Simulation summary

| Formula | Symmetry | System | measured | Method | Computed band gap [eV] |
|---|---|---|---|---|---|
| Fe4Al3 | No. 139 | (101)-oriented surface, 8.7 Å thin film | - | HSE06 hybrid DFT | 0.00 |
| Ti3MoCo2Si3 | No. 38 | (010)-oriented surface, 21.5 Å thin film | - | DFT-LDA | 0.00 |
| MgZn2Se2Te | Imm2 | (100) surface, 8.3 Å film | - | HSE06 hybrid DFT | 3.07 |
| Na5InS4 | No. 11 | (001)-oriented surface, 15.6 Å thin film | - | HSE06 hybrid DFT | 3.22 |
| BaGaAl | P-6m2 | (11-20) surface, 17.7 Å film | - | r2SCAN meta-GGA | 0.00 |
| Na2MgSnSe4 | I-4 | (100) surface, 17.2 Å film | - | HSE06 hybrid DFT | 2.60 |
| CsNaSb | No. 139 | (100)-oriented surface, 5.5 Å thin film | - | DFT (PBEsol) | 0.00 |
| AgAuTe | No. 12 | (001)-oriented surface, 16.7 Å thin film | - | DFT (PBEsol) | 0.00 |
| Cu2HPS4 | No. 1 | - | - | r2SCAN meta-GGA | 1.51 |
| Pb2SnSSe2 | No. 164 | - | - | SG4 | 0.00 |
| HfRhAs | - | (10-10) film, about 11 Å thick (on the ordered crystal's own axes) | - | DFT (PBEsol) | 0.00 |
| hafnium dioxide | No. 60 | (010)-oriented surface, 11.4 Å thin film | bulk HfO2 (phase not stated): band gap 5.55 eV | r2SCAN meta-GGA | 4.68 |
| AlSiP3 | No. 62 | (001)-oriented surface, 6.1 Å thin film | - | HSE06 hybrid DFT | 1.87 |
| Ti3MoC3 | No. 63 | (001)-oriented surface, 4.3 Å thin film | - | BEEF-vdW | 0.00 |
| W2C | P-31m | (11-20) surface, 10.4 Å film | bulk W2C (hexagonal): band gap 0 eV (a metal, no gap) | HSE06 hybrid DFT | 0.00 |
| HfPdSi | No. 62 | - | - | r2SCAN meta-GGA | 0.00 |
| Pb4CdS3Se2 | No. 107 | (100)-oriented surface, 4.2 Å thin film | - | HSE06 hybrid DFT | 2.44 |
| Ta4SiSe8 | No. 216 | (001)-oriented surface, 5.2 Å thin film | - | HSE06 hybrid DFT | 0.00 |
| WMoS3Se | Cm | sheet, 2 layers | - | GW (G0W0 from r2SCAN) | 1.68 |
| V2Ru | No. 164 | (10-11)-oriented surface, 10.7 Å thin film | - | HSE12s | 0.00 |
| AlCu | No. 11 | - | AlCu (C2/m): band gap 0 eV (metallic, no gap) | r2SCAN meta-GGA | 0.00 |
| rock-salt yttrium mononitride | No. 225 | - | band gap 1.5 eV | HSE06 hybrid DFT | 1.09 |
| EuCd2Sb2 | No. 164 | - | band gap 0.52 eV (4 K, infrared transmission edge) | r2SCAN meta-GGA | 0.00 |
| Co3NiGe8 | C2 | - | - | r2SCAN meta-GGA | 0.00 |